Simulation summary

Q: What does DFT-PBEsol give for a (11-20)-oriented BeZnS₂ surface (space group R3m) (film 3.6 angstroms in thickness)?
A: The electron affinity is 2.80 eV.

Q: What does PET-OMat-S (machine-learned potential) give for P substituting for S in Hf2SSeTe2 (space group P3m1) (1 in 4) (remark: doubtful: it includes the strain energy of another functional's geometry)?
A: The substitution energy is 1.61 eV.

Task: estimate the DFT-PBEsol result for WTi₂VO₈ (space group C222).
Answer: lattice constant a 5.467 Å, lattice constant b 9.125 Å, lattice constant c 5.470 Å, density 5.580 g/cm³, mean distance to the nearest neighbour 1.920 Å and mean distance from Ti to its 6 nearest neighbours 1.977 Å

Task: estimate the HSE06+D3(BJ) result for a (010)-oriented B₃AlP₂As₂ surface (space group Cm) (film 6.8 angstroms in thickness).
Answer: calculated band gap 1.05 eV

Task: estimate the DFT-PBE result for a (11-20)-oriented HfZrCN surface (space group R3m) (film 9.8 angstroms in thickness).
Answer: surface energy 3.07 J/m²

Q: What does PBE+D3(BJ) give for a sheet of VSn₂SSe₅ (space group Cm) (2-layer stack)?
A: The mean distance to the nearest neighbour is 2.499 Å, the height between the outermost atoms is 8.800 Å and the mean spacing of the layers is 5.736 Å.

Task: estimate the DFT-PBE result for BaAg2SnS4 (space group I222).
Answer: lattice constant a 6.851 Å, lattice constant b 7.366 Å, lattice constant c 8.312 Å, density 4.751 g/cm³, mean distance to the nearest neighbour 2.553 Å and shortest distance between two atoms 2.430 Å
In the lab, BaAg2SnS4 (I222) shows a = 6.885, b = 7.122, c = 8.136 Å (single crystal, single-crystal X-ray diffraction, on the paper's own axes) and a density of 4.99 g/cm³ (orthorhombic, single crystal, X-ray density).

Q: What does SevenNet-0 (machine-learned potential) give for a (11-20)-oriented LiScTe₂ surface (space group R3m) (film 4.6 angstroms in thickness)?
A: The surface energy is 0.07 J/m².

Task: estimate the SevenNet-l3i5 (machine-learned potential) result for a sheet of In₃AlGa₂S₆.
Answer: energy of formation -0.61 eV per atom

Q: What does DFT-PBE give for Al incorporated on the Ge sublattice (Al_Ge) (site 2 of 2) in HfZrGe₂O₈ (space group I-4) (sublattice concentration 1/4) (remark: doubtful: it includes the strain energy of another functional's geometry)?
A: The substitution energy is -1.79 eV.

Q: What does DFT-PBEsol give for a neutral I vacancy in a sheet of BaBrI (36-atom cell) (remark: doubtful)?
A: The electron affinity is 2.86 eV.

Q: What does DFT-PBEsol give for In (space group I4/mmm) (remark: doubtful: the k-mesh, or the interpolation on it, may be too coarse)?
A: The lattice constant a is 3.452 Å, the lattice constant c is 4.284 Å and the mean distance to the nearest neighbour is 3.248 Å.
As measured, it has a = 3.253, c = 4.946 Å (tetragonal).

Q: What does DFT-PBE give for MoC (space group F-43m)?
A: The lattice constant a is 4.686 Å, the density is 6.969 g/cm³, the mean distance to the nearest neighbour is 2.029 Å and the mean distance from Mo to its 4 nearest neighbours is 2.029 Å.
When MoC (hexagonal) is measured, the density is 8.8 g/cm³ (theoretical (fully dense), approximate).

Q: What does PBE+D4 give for a neutral vacant Cd site (Va_Cd) (next to 1 Se and 3 Te) in Cd₈SSeTe₆ (space group Pmm2) (pure-element reservoirs, 32-atom supercell) (remark: doubtful: it includes the strain energy of another functional's geometry)?
A: The defect formation energy is 2.83 eV.

Q: What does DFT (LDA) give for Cl incorporated on the S sublattice (Cl_S) in MoVS₂Se₂ (space group P-6m2) (doped with 12.5% chlorine)?
A: The net spin moment of the cell is 0.000 μB and the largest spin moment on one atom is 0.002 μB.

Q: What does PET-OMat-S (machine-learned potential) give for a (110)-oriented zinc-blende GaN surface (film 11.1 angstroms in thickness)?
A: The surface energy is 1.75 J/m².

Q: What does DFT-PBE give for Mg₄Zn₃O₇ (space group C2/m)?
A: The bulk modulus is 156 GPa.

Q: What does DFT-PBE give for a neutral Si vacancy in GeSiO4 (space group P2/c) (24-atom cell)?
A: The mean outward shift of the defect site's first shell of neighbours is 0.121 Å and the largest shift of a host atom is 0.148 Å.

Task: estimate the DFT (LDA) result for a (100)-oriented La₄N₂S₃ surface (space group Pnnm) (film 6.8 angstroms in thickness) (remark: doubtful: the cells may differ in a second way, such as a distortion that only some of them made, so their differences needn't come from the stated change).
Answer: ionization potential 4.94 eV

Task: estimate the DFT-PBE result for a (11-20) film of WN (roughly 7 Å in thickness, outermost W sites occupied by Cr).
Answer: work function 4.05 eV

Task: estimate the DFT-PBE result for GaSc₂AlO₆ (space group R3) (remark: doubtful: it includes the strain energy of another functional's geometry).
Answer: energy of mixing from GaAl3O6 and GaSc3O6 in the R3 structure 20.56 meV/atom

Q: What does r2SCAN+D4 give for a (110)-oriented LaOBiTe₂ surface (space group P4/nmm) (film 8.5 angstroms in thickness)?
A: The calculated smallest direct gap is 0.604 eV.

Q: What does DFT-PBE give for a (010)-oriented GaAlP₂ surface (space group Pmc2₁) (film 13.4 angstroms in thickness)?
A: The ionization potential is 5.48 eV.

Task: estimate the PBE+rVV10L result for the (100) surface of PtNiAl2 (space group Pmn21) (6.2 Å film).
Answer: density of states within about 0.2 eV of the Fermi level 0.463 states/eV per atom

Task: estimate the DFT-PBE result for a neutral vacant Sr site (Va_Sr) in Ba₃SrS₄ (space group Pm-3m) (supercell size: 32 atoms) (remark: doubtful: the moment doesn't fit the electron count, so bands are partly filled on this k-mesh).
Answer: net spin moment of the cell 1.25 μB and largest spin moment on one atom 0.071 μB

Q: What does DFT-PBE give for a neutral native I interstitial (Iᵢ) in CsCl-type CsI (space group Pm-3m) (supercell size: 32 atoms)?
A: The largest spin moment on one atom is 0.228 μB.

Task: estimate the DFT-PBE result for a (110)-oriented CsCl-type SiCo surface (film 17.7 angstroms in thickness).
Answer: density of states within about 0.2 eV of the Fermi level 0.660 states/eV per atom, spin polarisation near the Fermi level -31.23 % and largest spin moment on one atom 0.670 μB

Q: What does DFT-r2SCAN give for a (11-20)-oriented HfNb₂VC₄ surface (space group R3m) (film 6.3 angstroms in thickness) (remark: doubtful: it includes the strain energy of another functional's geometry)?
A: The surface energy is 3.22 J/m².

Task: estimate the r2SCAN+D3(BJ) result for a sheet of WMoS2Se2 (space group Cm) (1 layer) (remark: doubtful: it includes the strain energy of another functional's geometry).
Answer: energy of formation -0.77 eV per atom

Q: What does r2SCAN+rVV10 give for a sheet of SnGe₂S₃Se₃ (space group P31m) (3-layer stack) (remark: doubtful)?
A: The electron affinity is 5.39 eV.

Task: estimate the DFT (LDA) result for Sc3V3Tl2C2 (space group P-4m2).
Answer: density of states within about 0.4 eV of the Fermi level 0.771 states/eV per atom, spin polarisation near the Fermi level -1.05 % and largest spin moment on one atom 0.750 μB

Q: What does DFT (LDA) give for Cl incorporated on the Se sublattice (Cl_Se) in Li₃PSeS₃ (space group Cm) (sublattice concentration 1/8)?
A: The net spin moment of the cell is 1 μB and the largest spin moment on one atom is 0.200 μB.